First-principles data

We ran HSE06 hybrid DFT on Fr2AgAsCl6 [Fm-3m] (+1.2% biaxial strain in the (001) plane) and found that its computed smallest direct gap is 3.270 eV.

When the lithium magnesium zirconium selenide Li2MgZrSe4 [P2/m, no. 10] is calculated with SCAN0, the computed smallest direct gap is 2.244 eV.

When 2H-AgAlO2 ([11-20]–[0001] shear strain: +3.38%) is calculated with TASK, the computed smallest direct gap is 3.503 eV.

When CsRbHOCl [P1] (-0.75% biaxial strain in the (001) plane) is calculated with DFT (PBEsol), the computed smallest direct gap is 3.273 eV.

When the sodium copper carbide NaCuC2 [P4/mmm, no. 123] is calculated with HSE06 hybrid DFT, the computed smallest direct gap is 2.169 eV.

When In4P2AsSb [I-42m, no. 121] is calculated with HSE06 hybrid DFT, the computed smallest direct gap is 0.615 eV.

We ran HSE06+D3(BJ) on Mg3InAlS6 [R3m] and found that its computed smallest direct gap is 1.624 eV and its hole mass (harmonic mean over directions) is 0.798 m_e.

When h-BN [P6_3/mmc, no. 194] (biaxial ε_∥ = -1.2%, (0001) plane) is calculated with HSE06 hybrid DFT, the computed smallest direct gap is 6.080 eV. In experiments on BN (hexagonal (layered), P63/mmc), the smallest direct gap is 6.42 eV (film, 300 K, photocurrent excitation spectroscopy).

When GeSnO4 [Pmmm, no. 47] is calculated with MN15-L, the computed smallest direct gap is 2.083 eV.

We ran DSH on the lithium barium zirconium sulfide Li2Ba2ZrS5 [C2/m, no. 12] (biaxial ε_∥ = +0.5%, (001) plane) and found that its computed smallest direct gap is 2.823 eV.

We ran WC on Li3F2Cl [P-3m1] and found that its computed smallest direct gap is 4.462 eV.

When RbPtO6Cl [P312, no. 149] (+0.5% strain applied along the [0001] axis) is calculated with HSE06 hybrid DFT, the computed smallest direct gap is 3.425 eV.